Simulation summary

crystal	symmetry	system	experiment	functional	remark	result
TaNb3	P4/nmm	-	-	HSE06	-	volume 17.9 Å³ per atom
Mo4S3Se2Te3	#156	-	-	HISS	-	theoretical band gap 0.34 eV
CdAgLaP2	#156	-	-	TASK	-	mean electron effective mass 0.47 electron masses
NiAsTe	#31	-	-	r2SCAN	-	density 7.440 g/cm³; mean distance to the nearest neighbour 2.463 Å; lattice constant a 3.812 Å; lattice constant b 5.035 Å; lattice constant c 6.076 Å; mean distance from the Te site to its 4 nearest neighbours 2.612 Å
GaKS2	#15	-	-	r2SCAN	-	mean electronic relative permittivity 3.619; long-wavelength refractive index (mean over directions) 1.903
periclase (MgO)	-	-	highest zone-centre phonon = 401 cm⁻¹ (rocksalt, powder, IR absorption)	r2SCAN	without LO-TO splitting	highest zone-center phonon frequency 399 cm⁻¹
CaBa2B2SeS5	#8	-	-	PBEsol	-	bulk modulus 43 GPa
Ta2WTi	Fm-3m	on the lattice of Ta2WCu	-	LDA	-	lowest optical phonon at the zone centre (negative if imaginary) 141.8 cm⁻¹
Ga5PAs2Sb2	#44	-	-	PET-OMat-S (machine-learned potential)	-	volume 25.6 Å³ per atom
Bi2In2NiAg	#22	-	-	mBEEF	-	theoretical band gap 0.00 eV
V2Mn	I4/mmm	-0.5% biaxial strain in the (110) plane	-	HISS	without LO-TO splitting	highest zone-center phonon frequency 428 cm⁻¹
YCuTe2O8	P-1	-	-	MACE-MPA-0 (machine-learned potential)	doubtful: it relaxed to a cell whose proportions differ from the given one's by over 8%	bulk modulus 88 GPa
V4WTa	#65	-	-	PBEsol	-	density 11.12 g/cm³; mean distance to the nearest neighbour 2.606 Å; lattice constant a 4.324 Å; lattice constant b 9.145 Å; lattice constant c 4.293 Å; mean distance from the V site to its 8 nearest neighbours 2.626 Å
In3NAs2	P3m1	-2% biaxial strain in the (10-10) plane	-	MS0	-	density of states within about 0.2 eV of the Fermi level 0.093 states/eV per atom; energy relative to the unstrained cell 7.293 meV/atom; mean in-plane stress, positive in tension -2.294 GPa
Cd2NiCo	#123	-	-	PBEsol+SOC	-	theoretical band gap 0.00 eV
In3P2As	P-3m1	+1% uniaxial strain along [0001], other dimensions held	-	r2SCAN	-	density of states within about 0.2 eV of the Fermi level 0.454 states/eV per atom; Drude plasma energy (mean over directions) 5.720 eV; Drude plasma energy (in the basal plane) 5.827 eV; Drude plasma energy (along c) 5.501 eV; resistivity times mean free path, ρλ (mean over directions) 12.20 10⁻¹⁶ Ω m²; resistivity times mean free path, ρλ (in the basal plane) 11.91 10⁻¹⁶ Ω m²